First-principles data

* Na2Te [Fm-3m], at 6 GPa: r2SCAN+D3(BJ) atomic volume 26.0 Å^3/atom; vs measured: Na2Te (Fm-3m) at ambient pressure: volume 32.60 Å³/atom (diffraction)
* Os [P63/mmc], at 3 GPa: PBEsol atomic volume 13.8 Å^3/atom; vs measured: Os (P63/mmc) at ambient pressure: volume 13.99 Å³/atom (diffraction)
* hcp Cd [P63/mmc], at 2 GPa: r2SCAN atomic volume 20.9 Å^3/atom; vs measured: Cd (P63/mmc) at ambient pressure: volume 21.59 Å³/atom (diffraction)
* rock-salt AgCl, starting from the P21/m structure: LDA atomic volume 19.2 Å^3/atom; vs measured: volume 21.33 Å³/atom (diffraction)
* c-BP: PBEsol atomic volume 11.5 Å^3/atom; vs measured: volume 11.77 Å³/atom (diffraction)
* Y2C [R-3m], -1% (0001) biaxial strain: r2SCAN atomic volume 22.8 Å^3/atom; vs measured: unstrained Y2C (R-3m): volume 22.71 Å³/atom (diffraction)
* fluorite-type ScH2: PBE atomic volume 9.0 Å^3/atom; vs measured: volume 9.12 Å³/atom (diffraction)
* InTe [Fm-3m]: vdW-DF-C09 atomic volume 30.1 Å^3/atom; vs measured: volume 29.22 Å³/atom (diffraction)
* MoCu2Al [F-43m]: r2SCAN (remark: doubtful) atomic volume 13.5 Å^3/atom
* TaMo3N4 [P-6m2]: PBEsol atomic volume 10.0 Å^3/atom
* SrCuP [P6_3/mmc]: PET-OMat-S (machine-learned potential) atomic volume 21.0 Å^3/atom
* AlP3N4 [P-43m]: PET-OMat-S (machine-learned potential) atomic volume 12.0 Å^3/atom
* TaZn2 [Fd-3m]: PBE atomic volume 14.8 Å^3/atom
* InB2N3 [P3m1]: PBEsol atomic volume 8.7 Å^3/atom
* sudburyite (PdSb) [P6_3/mmc]: r2SCAN atomic volume 20.6 Å^3/atom; vs measured: volume 20.10 Å³/atom (diffraction)
* MgMoN2 [P6_3/mmc], external pressure of 16 GPa: PET-OMat-S (machine-learned potential) atomic volume 9.3 Å^3/atom; vs measured: MgMoN2 (P63/mmc) at ambient pressure: volume 9.68 Å³/atom (298 K, diffraction)
* TaMo [P4/nmm]: PBEsol atomic volume 16.4 Å^3/atom
* rock-salt TaC [Fm-3m]: PBE atomic volume 11.2 Å^3/atom; vs measured: volume 11.04 Å³/atom (diffraction)
* rock-salt BaS [Fm-3m], at 1.5 GPa: PBEsol atomic volume 30.8 Å^3/atom; vs measured: BaS (Fm-3m) at ambient pressure: volume 32.58 Å³/atom (diffraction)
* CdSc2Se4 [I-4]: LDA atomic volume 27.1 Å^3/atom
* Ru2RhAl3 [P-3m1]: PBEsol atomic volume 13.1 Å^3/atom
* BeZnSeTe [R3m]: LDA atomic volume 21.4 Å^3/atom
* ordered Cd0.5Zn0.5Se [P-4m2], external pressure of 4 GPa: PBEsol atomic volume 23.7 Å^3/atom
* diamond (C), -2% (001) biaxial strain: PBE+D3(BJ) atomic volume 5.5 Å^3/atom; vs measured: unstrained C (Fd-3m): volume 5.67 Å³/atom (323 K, diffraction)